Mg2Cu (Fddd): calculated and measured properties

Formation energy: calculated: r2SCAN meta-GGA -0.095 eV/atom; PET-OMATPES (a learned potential that was trained on r2SCAN), at its own relaxed structure and not DFT's -0.094 eV/atom; PET-OMat (a learned potential that was trained on PBE), at its own relaxed structure and not DFT's -0.114 eV/atom; revPBE -0.113 eV/atom; MACE-MPA-0 (a learned potential that was trained on PBE), at its own relaxed structure and not DFT's -0.108 eV/atom; LAK -0.083 eV/atom; revTPSS -0.057 eV/atom; AM05 -0.074 eV/atom; DFT (PBE) -0.115 eV/atom; DFT (PBEsol) -0.098 eV/atom; PET-MAD (a learned potential that was trained on r2SCAN), at its own relaxed structure and not DFT's -0.097 eV/atom; PET-OMat-S (machine-learned potential) -0.115 eV/atom; DFT-LDA -0.107 eV/atom; PBE0 -0.112 eV/atom | experiment: -26.4 kJ/mol, or -0.09121 eV/atom (formation enthalpy, powder, solution calorimetry in liquid tin); -28.8 kJ/mol, or -0.0995 eV/atom (formation enthalpy, 298 K)
Volume: calculated: PET-OMATPES (a learned potential that was trained on r2SCAN), at its own relaxed structure and not DFT's 17.7 Å³/atom; DFT (PBEsol) 17.62 Å³/atom; PET-OMat (a learned potential that was trained on PBE), at its own relaxed structure and not DFT's 18.02 Å³/atom; OFR2 17.36 Å³/atom; PBE0 18.22 Å³/atom; r2SCAN0 17.91 Å³/atom; MACE-MPA-0 (a learned potential that was trained on PBE), at its own relaxed structure and not DFT's 18.27 Å³/atom; PET-MAD (a learned potential that was trained on r2SCAN), at its own relaxed structure and not DFT's 17.74 Å³/atom; SCAN 17.48 Å³/atom; DFT (PBE) 18.21 Å³/atom; HSEsol 17.78 Å³/atom; r2SCAN meta-GGA 17.74 Å³/atom; HSE06 hybrid DFT 18.25 Å³/atom; optB86b-vdW 17.9 Å³/atom | experiment: 18.22 Å³/atom (diffraction)
Band gap: calculated: LAK 0.00 eV; DFT (PBEsol) 0.00 eV; optB88-vdW 0.00 eV; r2SCAN+rVV10 0.00 eV; BEEF-vdW 0.00 eV; WC 0.00 eV; DFT-LDA 0.00 eV; DFT (PBE) 0.00 eV; r2SCAN meta-GGA 0.00 eV | experiment: 0 eV (metallic, no gap)
Resistivity at 300 K: calculated: r2SCAN meta-GGA 6.4 μΩ cm | experiment: 11.94 μΩ cm (298 K, alloy with 43.3 wt% Mg); 11.9 μΩ cm (298 K)